Computed values

dolomite-type BaSn(BO3)2 by r²SCAN => crystal density 4.80 g/cm^3, energy above the lowest-energy combination of other phases -22 meV/atom, cohesive energy Ec 6.08 eV/atom
CdCo2O4 in Fd-3m by r²SCAN => crystal density 6.73 g/cm^3, energy above the lowest-energy combination of other phases -10 meV/atom, cohesive energy Ec 4.44 eV/atom
BaRh2 in P63/mmc by r²SCAN => ΔEf -0.13 eV/atom
YIrGa in Pnma by r²SCAN => crystal density 10.25 g/cm^3, energy above the lowest-energy combination of other phases -26 meV/atom, cohesive energy Ec 5.64 eV/atom, total DOS at the Fermi energy 0.54 per eV per atom
synthetic diamond (C) grown at 900 °C and containing beryllium impurities at 10^18.8 per cm³ by VASP (PBEsol) (remark: an upper limit) => log10 dopant solubility [cm^-3] 10.00
Pt3Ge in R-3c, no spin by r2SCAN+rVV10 => crystal density 18.07 g/cm^3, cohesive energy Ec 5.91 eV/atom, total DOS at the Fermi energy 0.21 per eV per atom
BaZnCl4 in Pnna by a hybrid's calculation of manganese's light (HSE06 ΔSCF on r2SCAN+U's structure, scaled to measurement) => Eem(Mn²⁺) 2.24 eV
Pb3BrF5 in R3m by r²SCAN => ΔEf -2.28 eV/atom
HgInGaS4 in I-4 by r²SCAN => magnetic moment per atom 0.00 μB/atom
Ba2La6Te7 in Fm-3m by r2SCAN+rVV10 => computed Eg 0.00 eV
Li2Ni2O3 in R-3m by r²SCAN => atomic volume 8.4 Å³/atom
AlPO4 with the CAN topology at 380 K and 8 bar, Cl2 alone by VASP (PBE-D3) => isosteric heat of adsorption 40.2 kJ/mol, guest diffusion barrier 0.347 RT, log₁₀ of Henry's constant KH in mmol/(g·bar) 1.65
GdNi in Cmcm by r²SCAN => computed Eg 0.00 eV
vacancy on a threefold site of polar HfO2 at a relative chemical potential Δμ(O) of −2 eV by VASP (PBEsol, Makov-Payne) => adiabatic detrapping energy of the first captured electron 1.85 eV, photoionization energy of the first trapped electron 2.86 eV, U parameter of the defect centre 0.431 eV, Eb 0.000 eV
(210) HoPt surface in Pnma by RPBE => RPBE adsorption energy of N 0.04 eV
(102) IrPtSi surface in Pnma by r²SCAN => E_surf 2.36 J m⁻²